Simulation summary

## Pd-Pt-Ni compound PdPt2Ni (Pmmm, No. 47), uniaxial strain ∥ [010]: -3.6%, transverse dimensions constant
PBE results
density of states within about 0.2 eV of the Fermi level: 1.549 states/eV per atom
mean Fermi velocity: 2.752 10⁵ m/s
spin polarisation near the Fermi level: -27.92 %
largest spin moment on one atom: 0.772 μB
energy relative to the unstrained cell: 18.01 meV/atom
uniaxial stress, positive in tension: -10.22 GPa

## Ir2Pt2SiGe3 (Pm, No. 6), lattice fixed to that of Pt2Ni2SiGe3
PBE results
density of states within about 0.2 eV of the Fermi level: 0.152 states/eV per atom

## Ti-Cu-Al compound TiCuAl4 (Amm2, No. 38)
LDA results
density of states within about 0.2 eV of the Fermi level: 0.338 states/eV per atom

## BVGe2 (R3m, No. 160)
PBEsol results
remark: not the ground state
density of states within about 0.2 eV of the Fermi level: 0.820 states/eV per atom
mean Fermi velocity: 2.773 10⁵ m/s
spin polarisation near the Fermi level: 22.34 %
largest spin moment on one atom: 2.432 μB

## Pb3Si5 (Pmm2), -1% biaxial strain in the (001) plane
r2SCAN results
density of states within about 0.2 eV of the Fermi level: 0.220 states/eV per atom
mean in-plane stress, positive in tension: -0.786 GPa

## Cu2PdSn (P21/m)
TPSS results
density of states within about 0.2 eV of the Fermi level: 0.355 states/eV per atom

## Ga3N2As (I-4m2, No. 119), -3% equibiaxial strain in (100)
SCAN results
density of states within about 0.2 eV of the Fermi level: 0.077 states/eV per atom

## Ti3NiSi4 (Pm), -3% biaxial strain in the (100) plane
PBEsol results
density of states within about 0.2 eV of the Fermi level: 0.451 states/eV per atom
energy relative to the unstrained cell: 23.38 meV/atom
mean in-plane stress, positive in tension: -9.108 GPa

## TaZrN2 (P3m1), at 6 GPa
LAK results
density of states within about 0.2 eV of the Fermi level: 0.677 states/eV per atom
mean Fermi velocity: 2.981 10⁵ m/s

## strontium indium silicide SrIn2Si2 (I4/mmm, No. 139), lattice fixed to that of SrAg2Si2
PBE results
density of states within about 0.2 eV of the Fermi level: 0.488 states/eV per atom

## titanium platinum nickel silicide Ti2PtNiSi4 (Pm, No. 6), +1% equibiaxial strain in (010)
PW91 results
density of states within about 0.2 eV of the Fermi level: 0.602 states/eV per atom

## NiAs-type nickel monoselenide
PBE+rVV10L results
density of states within about 0.2 eV of the Fermi level: 0.628 states/eV per atom

## CsCl-type lithium auride
PBEsol results
density of states within about 0.2 eV of the Fermi level: 0.246 states/eV per atom

## Pt2GeSi (Pmc2_1, No. 26), under +2.25% shear between [100] and [001]
PBE results
density of states within about 0.2 eV of the Fermi level: 0.248 states/eV per atom
energy relative to the unstrained cell: 1.259 meV/atom
shear stress: 1.112 GPa

## Mg-Ag-Pt compound Mg2AgPt (Fm-3m, No. 225), at p = 8 GPa
r2SCAN results
density of states within about 0.2 eV of the Fermi level: 0.287 states/eV per atom

## delta′-niobium(III) nitride (P6_3/mmc, No. 194), at p = 10 GPa
PBE results
density of states within about 0.2 eV of the Fermi level: 0.197 states/eV per atom
mean Fermi velocity: 4.707 10⁵ m/s
Drude plasma energy (mean over directions): 3.426 eV
Drude plasma energy (in the basal plane): 3.196 eV
Drude plasma energy (along c): 3.843 eV
resistivity times mean free path, ρλ (mean over directions): 21.16 10⁻¹⁶ Ω m²
experiment: NbN (Fm-3m): plasma energy 10.6 eV (film, ellipsometry)